Computed values

crystal, symmetry, method, result, lab value
Cs3BO3, Pbam, r²SCAN, energy of formation -2.04 eV per atom, -
MgFeAlO4, P4122, r²SCAN+U, mean electron mass 24.00 electron masses, -
Fe4Ce2Rb2O9, #65, HSE06, sizes of the largest moments within atomic spheres (Fe) 3.79 μB; sizes of the largest moments within atomic spheres (Ce) 0.92 μB, -
Zn2Ag3Cu3, #6, r²SCAN, resistivity times mean free path along worst axis 11.2 ×10⁻¹⁶ Ω m², -
SnPuNa2Te4, #10, r²SCAN+rVV10, states at Fermi level with spin-orbit coupling 0.51 per eV per atom, -
V7Sn, I4/mmm, r²SCAN, states at Fermi level with spin-orbit coupling 0.94 per eV per atom, -
C2H12GaN2O11P3, #9, r²SCAN+rVV10, volume 9.0 Å³ per atom, "volume = 9.26 Å³/atom (293 K, diffraction)"
AuMg2Ba, #63, r²SCAN, quadrupole coupling size (Mg) 5.93 MHz; highest NQR line (Mg) 1.70 MHz, -